Simulation summary

We ran SevenNet-0 (machine-learned potential) on Rh3As2 (space group P-3m1) (remark: doubtful: the cell is unstable against strain in DFT) and found that its elastic constant C44 is 28.93 GPa, its Voigt-Reuss-Hill Poisson ratio ν_VRH is 0.437, its longitudinal sound speed in the polycrystalline material is 4.643 km/s, its transverse wave speed c_T in a polycrystalline solid is 1.552 km/s and its θ_D from elastic constants is 208.8 K.

When PdNiGe (space group P4/nmm) (+1.5% [110] uniaxial strain) is calculated with r2SCAN, the computed bandgap energy is 0.00 eV.

We ran HSE06 on Cs2LiScCl6 (space group Fm-3m) and found that its lattice parameter along the a axis is 10.34 Å, its calculated density is 3.186 g/cm3 and its avg. NN distance r_NN is 2.750 Å.

We ran PET-OMat-S (machine-learned potential) on NbRhCo4 (space group F-43m) and found that its longitudinal sound speed in the polycrystalline material is 5.681 km/s, its transverse wave speed c_T in a polycrystalline solid is 2.978 km/s and its θ_D from elastic constants is 428.1 K.

We ran PBEsol on Li2BaP2 (space group I4/mmm) and found that its bulk elastic modulus is 48 GPa.

We ran r2SCAN on Ti7TaC4 (space group R3m) and found that its near-Fermi-level density of states (DOS, window half-width ≈ 0.4 eV) is 0.538 states/eV per atom.

When SnGeSi6 (space group Pm) (+2.25% shear strain between [100] and [001]) is calculated with CHGNet 0.3.0 (machine-learned potential), the lowest optical-branch frequency at the BZ center (negative for an imaginary mode) is 56.95 1/cm.

When CoPtNi2GeSi (space group P4mm) is calculated with mBEEF, the cell volume per atom is 12.0 A^3/atom.

When CdAl2Se4 (space group I-42m) is calculated with PBEsol, the computed bandgap energy is 1.69 eV. Experiment gives CdAl2Se4 (I-4) a band gap of 3.08 eV (13 K, optical energy gap).

When Cs2Rb2BeAsP (space group R3m) (under biaxial strain of +0.75% in the (0001) plane) is calculated with r2SCAN, the computed bandgap energy is 1.12 eV.

When MgCdS2 (space group P-4m2) is calculated with LDA, the computed direct gap E_g,dir is 1.824 eV.

We ran SevenNet-l3i5 (machine-learned potential) on VAuAl (space group P6_3/mmc) (remark: not the ground state) and found that its cell volume per atom is 15.3 A^3/atom.

We ran SCAN+rVV10 on TaRu5Si4 (space group P4/mmm) (2 GPa) and found that its computed bandgap energy is 0.00 eV.

We ran PBEsol on KLiZnS2 (space group I-4m2) and found that its cell volume per atom is 19.8 A^3/atom.

When Al6P3AsSb2 (space group P3m1) is calculated with PBEsol (remark: without LO-TO splitting), the top zone-centre optical mode is 428 1/cm.

When Y2HfTi3Ir4 (space group C222) (-0.8% uniaxial strain along [100]) is calculated with r²SCAN+SOC, the near-Fermi-level density of states (DOS, window half-width ≈ 0.2 eV) is 0.904 states/eV per atom, the E_strained − E_unstrained is 0.664 meV per atom and the uniaxial stress (+ tensile, − compressive) is -1.101 GPa.

When HfTe2 (space group P6_3mc) (4.5 GPa) is calculated with rVV10, the lowest optical-branch frequency at the BZ center (negative for an imaginary mode) is 26.84 1/cm.

When Ta3W6Nb2Mo (space group Immm) is calculated with PET-OMat-S (machine-learned potential), the modulus of rigidity (Hill average) is 81.09 GPa, the isotropic Young's modulus in the Voigt–Reuss–Hill (VRH) scheme is 218.8 GPa, the max. Γ phonon freq. (computed cell) is 246.8 1/cm, the mixing enthalpy with respect to Immm TaW2Mo and Immm TaW2Nb is -3.590 meV per atom, the Voigt-Reuss-Hill Poisson ratio ν_VRH is 0.349 and the longitudinal sound speed in the polycrystalline material is 4.705 km/s.

When Ag2Fe2TeS3 (space group C2) is calculated with MACE-MPA-0 (machine-learned potential) (remark: not the ground state), the cell volume per atom is 21.7 A^3/atom.

We ran r2SCAN on HfZr4Au (space group P4/mmm) and found that its near-Fermi-level density of states (DOS, window half-width ≈ 0.2 eV) is 1.039 states/eV per atom.

We ran HSE06 on MgAsPN4 (space group Cc) and found that its computed bandgap energy is 4.12 eV.

We ran PBEsol on KBC (space group P63/mmc) and found that its cell volume per atom is 11.3 A^3/atom.

When Al4N3P (space group P3m1) (9 GPa) is calculated with r2SCAN, the lowest optical-branch frequency at the BZ center (negative for an imaginary mode) is 104.8 1/cm.

When Cd3ZnSeTe3 (space group R3m) (-2.25% biaxial strain in the (10-10) plane) is calculated with HSE06, the lattice parameter c is 43.12 Å, the calculated density is 5.730 g/cm3, the avg. NN distance r_NN is 2.675 Å, the shortest Cd–neighbor distance in the first coordination shell is 2.688 Å, the longest Cd–neighbour distance in the first coordination sphere is 2.804 Å and the strain perpendicular to the (10-10) plane is 2.163 %.